HSE gives PbGe4SeTe4 in I4/mmm a computed minimum vertical band gap of 0.696 eV.
HSE gives Y2ZnSi2 in Immm a formation energy of -0.7 eV per atom.
DFT-LDA predicts that fcc rhodium has a mean atomic volume of 13 Å³/atom. Experimentally, it has a volume of 13.75 Å³/atom (diffraction).
PET-OMat-S (machine-learned potential) gives ZrTiCSe in R3m a GH of 110.7 GPa, a Hill Young's modulus EH of 267.8 GPa, a single-crystal elastic constant C11 of 279.6 GPa, a single-crystal elastic constant C12 of 78.80 GPa, a single-crystal elastic constant C13 of 88.36 GPa and a single-crystal elastic constant C33 of 319.6 GPa.
evGW0@r2SCAN predicts that BeZn2CdS4 in P-42m (lattice fixed to that of BeZn2CdSe4) has a computed minimum vertical band gap of 3.040 eV.
MACE-MPA-0 (machine-learned potential) gives PdAl in P213 (+0.75% shear strain between [110] and [001]) an E_strain of 0.157 meV atom⁻¹ and a τ_shear of 0.461 GPa.
HSE predicts that ordered Mg0.5Cd0.5Se in R3m (-2.4% axial strain in the [0001] direction) has an avg. transverse strain εT of 0.689 %.
HSE gives NbSi2 in Cmcm (remark: without LO-TO splitting) a highest optical phonon frequency at Γ of 446 cm-1.
DFT-LDA predicts that Ti2TaC3 in Immm has a N(E) within ~0.2 eV of EF of 0.273 states/eV per atom.
GGA-PBEsol predicts that GeZr3O8 in I-42m has a computed bandgap energy of 4.1 eV.
r2SCAN+D3(BJ) predicts that AlBiO3 in C2/m has a mean atomic volume of 12 Å³/atom.
AFQMC predicts that rock-salt BaO in Fm-3m has a mean atomic volume of 21 Å³/atom.
PET-OMAD-S (machine-learned potential) predicts that Bi2O2Se in I4/mmm (at 10 GPa) has a mean atomic volume of 17 Å³/atom. Measurements on Bi2O2Se (I4/mmm) at ambient pressure find a volume of 18.49 Å³/atom (diffraction).
GGA-PBEsol predicts that YInSe2 in R-3m has a B0 of 43 GPa.
SCAN+rVV10 predicts that Ti3In2 in R-3m (remark: doubtful) has a mean atomic volume of 19 Å³/atom.
GGA-PBEsol predicts that strontium metasilicate in Pm-3m (remark: without LO-TO splitting) has a highest optical phonon frequency at Γ of 623 cm-1.
r²SCAN gives LiGaSTe in Cc a lowest optical phonon frequency at Γ (imaginary shown as negative) of 68.71 cm-1, an average ε∞ of 5.806 and a static refractive index n(0) averaged over directions of 2.410.
HSE gives SnPbGe3Si3 in Pm (remark: doubtful: the gap is so narrow that the bands may be inverted) an average electron effective mass of 0.05 m0.
DFT-LDA predicts that MgZnSe2 in P-4m2 (+2.25% biaxial strain in the (001) plane, other dimensions held) has an E_strain of 8.742 meV atom⁻¹ and a direction-averaged in-plane stress σip (positive for tension) of 2.631 GPa.
evGW@r2SCAN gives Sr3MgCo2O6 in C2 (remark: not the ground state) a computed bandgap energy of 2.6 eV.
GGA-PBEsol predicts that MgScPt in Cmcm has a N(E) within ~0.2 eV of EF of 0.641 states/eV per atom, a GH of 42.37 GPa, a Hill Young's modulus EH of 112.2 GPa, an orientationally averaged unscreened plasma frequency of 4.347 eV, a direction-averaged ρλ of 12.85 10⁻¹⁶ Ω m² and a νH of 0.324.
r²SCAN predicts that CsAu2F3 in Immm (lattice fixed to that of CsAg2F3) has a N(E) within ~0.2 eV of EF of 0.283 states/eV per atom.
MACE-MPA-0 (machine-learned potential) gives CaB2SiO6 in R-3 a single-crystal elastic constant C44 of 47.26 GPa, a νH of 0.268, a polycrystalline P-wave velocity of 8.771 km/s, a polycrystalline shear wave velocity of 4.936 km/s and a θD from elastic constants of 766.9 K.
HSE12s gives ZrVSn in P4/nmm a mean atomic volume of 19 Å³/atom.